{"formula": "ordered CaMg0.5Zn0.5AsCl", "sg": "P3m1", "xc": "HSE06 hybrid DFT", "V/N [A^3/atom]": 26.3}
{"formula": "ZnAlPO", "sg": "P1", "case": "spin-restricted", "xc": "r2SCAN+rVV10", "V/N [A^3/atom]": 15.8}
{"formula": "orthorhombic perovskite monostrontium ruthenate", "xc": "r2SCAN meta-GGA", "V/N [A^3/atom]": 12.1, "observed": "volume = 12.08 Å³/atom (diffraction)"}
{"formula": "Zn2GeO3", "sg": "P21", "xc": "r2SCAN meta-GGA", "V/N [A^3/atom]": 13.5}
{"formula": "Co2Au2O5", "sg": "P-3m1", "xc": "r2SCAN+U", "V/N [A^3/atom]": 12.4}
{"formula": "Cr3Mo3N5", "sg": "Cm", "xc": "r2SCAN meta-GGA", "V/N [A^3/atom]": 9.9}
{"formula": "CdSb4Te4", "sg": "P-3m1", "xc": "r2SCAN+D4", "V/N [A^3/atom]": 31.4}
{"formula": "Mn3Co4Ga5", "sg": "P2/m", "xc": "r2SCAN meta-GGA", "V/N [A^3/atom]": 12.8}